{"compound": "LiZn", "space_group": "R-3m", "method": "DFT (PBEsol)", "a-axis length [Å]": 2.699, "unit-cell parameter c [Å]": 13.62, "density [g/cm3]": 4.193, "average nearest-neighbor distance ⟨dNN⟩ [Å]": 2.699, "minimum first-shell coordination distance d_min of Zn [Å]": 2.699, "d_max from Zn to its first coordination shell [Å]": 2.754}
{"compound": "AuAlAsI", "space_group": "R3m", "system": "+1.6% biaxial strain in the (0001) plane", "method": "DFT (PBE)", "a-axis length [Å]": 4.248, "unit-cell parameter c [Å]": 22.30, "density [g/cm3]": 6.086, "average nearest-neighbor distance ⟨dNN⟩ [Å]": 2.516, "minimum first-shell coordination distance d_min of Au [Å]": 2.418, "d_max from Au to its first coordination shell [Å]": 2.418}
{"compound": "Ti₃Mo₃Al₂C₄", "space_group": "P-3m1", "system": "at 12 GPa", "method": "DFT (r2SCAN)", "a-axis length [Å]": 3.008, "unit-cell parameter c [Å]": 18.16, "density [g/cm3]": 6.225, "average nearest-neighbor distance ⟨dNN⟩ [Å]": 2.191, "minimum first-shell coordination distance d_min of Al [Å]": 2.740, "d_max from Al to its first coordination shell [Å]": 3.008}
{"compound": "beta-thorium diarsenide", "method": "DFT (r2SCAN)", "a-axis length [Å]": 4.106, "unit-cell parameter c [Å]": 8.624, "density [g/cm3]": 8.721, "average nearest-neighbor distance ⟨dNN⟩ [Å]": 2.960, "expt.": "a = 4.09, c = 8.57 Å (Fe2As type)"}
{"compound": "GeSb₂Se₂Te₂", "space_group": "R3m", "system": "+1% uniaxial strain along [11-20]", "method": "rev-vdW-DF2", "a-axis length [Å]": 4.161, "unit-cell parameter c [Å]": 39.79, "density [g/cm3]": 6.050, "average nearest-neighbor distance ⟨dNN⟩ [Å]": 2.875, "minimum first-shell coordination distance d_min of Te [Å]": 2.813, "d_max from Te to its first coordination shell [Å]": 3.189}
{"compound": "Hf₂ZrSe₄Te₂", "space_group": "C2/m", "system": "+4.5% biaxial strain in the (100) plane", "method": "PBE+D3(BJ)", "a-axis length [Å]": 14.24, "b [Å]": 3.939, "unit-cell parameter c [Å]": 9.409, "density [g/cm3]": 6.755, "average nearest-neighbor distance ⟨dNN⟩ [Å]": 2.714, "minimum first-shell coordination distance d_min of Se [Å]": 2.655}
{"compound": "L10 MnGa", "space_group": "P4/mmm", "system": "no spin", "method": "DFT (PBEsol)", "a-axis length [Å]": 2.886, "unit-cell parameter c [Å]": 2.877, "density [g/cm3]": 8.636, "average nearest-neighbor distance ⟨dNN⟩ [Å]": 2.497}
{"compound": "HfZrS₄", "space_group": "C2/m", "system": "-0.5% biaxial strain in the (100) plane", "method": "PBE+D3(BJ)", "a-axis length [Å]": 13.07, "b [Å]": 3.599, "unit-cell parameter c [Å]": 6.231, "density [g/cm3]": 5.128, "average nearest-neighbor distance ⟨dNN⟩ [Å]": 2.535, "minimum first-shell coordination distance d_min of Hf [Å]": 2.531}
{"compound": "LiZr4N4Cl4", "space_group": "R-3m", "system": "+1.5% biaxial strain in the (0001) plane", "method": "PBE+D3(BJ)", "a-axis length [Å]": 3.692, "unit-cell parameter c [Å]": 55.55, "density [g/cm3]": 4.328, "average nearest-neighbor distance ⟨dNN⟩ [Å]": 2.307, "minimum first-shell coordination distance d_min of Zr [Å]": 2.049, "d_max from Zr to its first coordination shell [Å]": 2.202}
{"compound": "rock-salt niobium carbide", "space_group": "Fm-3m", "method": "DFT (PBE)", "a-axis length [Å]": 4.483, "density [g/cm3]": 7.735, "average nearest-neighbor distance ⟨dNN⟩ [Å]": 2.241, "expt.": "a = 4.471 Å (before irradiation), density 7.798 g/cm³ (B1, X-ray density)"}
{"compound": "MgCd₃Zn₂Te₆", "space_group": "P3m1", "system": "+1% biaxial strain in the (0001) plane", "method": "DFT (PBEsol)", "a-axis length [Å]": 4.517, "unit-cell parameter c [Å]": 22.01, "density [g/cm3]": 5.372, "average nearest-neighbor distance ⟨dNN⟩ [Å]": 2.735, "minimum first-shell coordination distance d_min of Cd [Å]": 2.793, "d_max from Cd to its first coordination shell [Å]": 2.806}
{"compound": "Mn2FeCo", "space_group": "Pmm2", "system": "+2% uniaxial strain along [001]", "method": "DFT (PBE)", "remark": "doubtful", "a-axis length [Å]": 2.454, "b [Å]": 3.911, "unit-cell parameter c [Å]": 4.389, "density [g/cm3]": 8.858, "average nearest-neighbor distance ⟨dNN⟩ [Å]": 2.422, "minimum first-shell coordination distance d_min of Mn [Å]": 2.421}
{"compound": "NaAgNb₂O₆", "space_group": "R3", "system": "at 2 GPa", "method": "DFT (PBEsol)", "a-axis length [Å]": 5.465, "unit-cell parameter c [Å]": 13.69, "density [g/cm3]": 5.808, "average nearest-neighbor distance ⟨dNN⟩ [Å]": 1.991}
{"compound": "CdMn₃Te₄", "space_group": "R3m", "system": "+0.8% biaxial strain in the (0001) plane", "method": "DFT (PBE)", "a-axis length [Å]": 4.598, "unit-cell parameter c [Å]": 44.03, "density [g/cm3]": 4.867, "average nearest-neighbor distance ⟨dNN⟩ [Å]": 2.769, "minimum first-shell coordination distance d_min of Cd [Å]": 2.851, "d_max from Cd to its first coordination shell [Å]": 2.867}
{"compound": "HfZr₄O₁₀", "space_group": "I4/m", "method": "DFT (PBEsol)", "a-axis length [Å]": 7.997, "unit-cell parameter c [Å]": 5.058, "density [g/cm3]": 7.222, "average nearest-neighbor distance ⟨dNN⟩ [Å]": 2.183, "minimum first-shell coordination distance d_min of O [Å]": 2.178, "d_max from O to its first coordination shell [Å]": 2.195}
{"compound": "Mg₆Ni₁₆As₇", "space_group": "Fm-3m", "method": "DFT (PBE)", "a-axis length [Å]": 11.53, "expt.": "a = 11.479 Å (single crystal, single-crystal X-ray diffraction)"}
{"compound": "Sr₃ReH₇", "space_group": "P6₃/mmc", "system": "+1.5% uniaxial strain along [0001]", "method": "DFT (PBEsol)", "a-axis length [Å]": 5.409, "unit-cell parameter c [Å]": 13.09, "density [g/cm3]": 4.567, "average nearest-neighbor distance ⟨dNN⟩ [Å]": 2.044, "minimum first-shell coordination distance d_min of H [Å]": 1.794, "d_max from H to its first coordination shell [Å]": 2.438}
{"compound": "Ti2MoN3", "space_group": "P-3m1", "system": "at 10 GPa", "method": "DFT (PBEsol)", "a-axis length [Å]": 2.926, "unit-cell parameter c [Å]": 7.427, "density [g/cm3]": 7.049, "average nearest-neighbor distance ⟨dNN⟩ [Å]": 2.082, "minimum first-shell coordination distance d_min of N [Å]": 2.065, "d_max from N to its first coordination shell [Å]": 2.141}
{"compound": "Ge₂SiN₄", "space_group": "Cc", "method": "DFT (PBE)", "a-axis length [Å]": 6.787, "b [Å]": 9.526, "unit-cell parameter c [Å]": 5.835, "density [g/cm3]": 4.957, "average nearest-neighbor distance ⟨dNN⟩ [Å]": 1.794, "interaxial angle β in the conventional cell [°]": 125.4}
{"compound": "Pb2AlTaO6", "space_group": "P4/mmm", "system": "+1% biaxial strain in the (001) plane", "method": "DFT (PBE)", "a-axis length [Å]": 4.026, "unit-cell parameter c [Å]": 7.843, "density [g/cm3]": 9.381, "average nearest-neighbor distance ⟨dNN⟩ [Å]": 2.110, "minimum first-shell coordination distance d_min of Pb [Å]": 2.633, "d_max from Pb to its first coordination shell [Å]": 3.001}
{"compound": "WMoO₆", "space_group": "P4mm", "system": "+0.75% biaxial strain in the (001) plane", "method": "DFT (PBE)", "a-axis length [Å]": 5.371, "unit-cell parameter c [Å]": 4.029, "density [g/cm3]": 5.369, "average nearest-neighbor distance ⟨dNN⟩ [Å]": 1.829, "d_max from O to its first coordination shell [Å]": 1.923, "lattice strain perpendicular to the (001) planes [%]": -0.904}
{"compound": "NiCuZn2", "space_group": "Pmmm", "system": "+2.4% biaxial strain in the (010) plane", "method": "DFT (PBE)", "a-axis length [Å]": 2.763, "b [Å]": 3.283, "unit-cell parameter c [Å]": 5.564, "density [g/cm3]": 8.325, "average nearest-neighbor distance ⟨dNN⟩ [Å]": 2.545, "minimum first-shell coordination distance d_min of Cu [Å]": 2.582}
{"compound": "RuCo₅", "space_group": "P2/m", "system": "+0.5% uniaxial strain along [010]", "method": "DFT (PBE)", "a-axis length [Å]": 4.388, "b [Å]": 2.542, "unit-cell parameter c [Å]": 6.185, "density [g/cm3]": 9.529, "average nearest-neighbor distance ⟨dNN⟩ [Å]": 2.491, "minimum first-shell coordination distance d_min of Co [Å]": 2.465}
{"compound": "InAl₂N₃", "space_group": "Cmc2₁", "system": "+1% biaxial strain in the (001) plane", "method": "DFT (r2SCAN)", "a-axis length [Å]": 9.858, "b [Å]": 5.667, "unit-cell parameter c [Å]": 5.166, "density [g/cm3]": 4.851, "average nearest-neighbor distance ⟨dNN⟩ [Å]": 1.945, "minimum first-shell coordination distance d_min of N [Å]": 1.897}